First-principles data

Within r2SCAN meta-GGA, Mg3Cd (P63/mmc) is found to have an a of 6.246 angstrom, a length of lattice vector c of 5.037 angstrom, a density of 3.616 g/cm³, an average distance from each atom to its closest neighbor of 3.089 angstrom and a mean nearest-neighbour (NN) distance of cadmium for a coordination number of 12 of 3.106 angstrom. Experimentally, it has a = 6.31 Å (hP8).
Within PET-OMAD-S (machine-learned potential), pyrite-type nickel diarsenide is found to have a volume of 16 Å^3/atom. Measurements on it find a volume of 16.01 Å³/atom (diffraction).
Within PBE+D3, GaInBP₃ (P3m1, No. 156) is found to have a volume of 19 Å^3/atom.
CaPb₃ (Pm-3m, No. 221) was studied in DFT (PBE), where its ΔEf equals -0.3 eV atom⁻¹.
niobium (Nb) (at 2 GPa) was studied in vdW-DF-cx, where its density of electronic states g(E) within roughly 0.2 eV on either side of the Fermi level equals 1.524 states/eV per atom and its avg. Fermi velocity vF equals 5.642 10⁵ m/s.
Na₂Zn (I4/mcm, No. 140) (on the lattice of Na2Au) was studied in optB88-vdW, where its density of electronic states g(E) within roughly 0.2 eV on either side of the Fermi level equals 0.397 states/eV per atom.
Within PET-OMAD-S (machine-learned potential), MgBe (Pmma, No. 51) is found to have a volume of 15 Å^3/atom.
Within MACE-MPA-0+D3(BJ) (machine-learned potential), Al3BN2P2 (P-4m2) is found to have a volume of 13 Å^3/atom.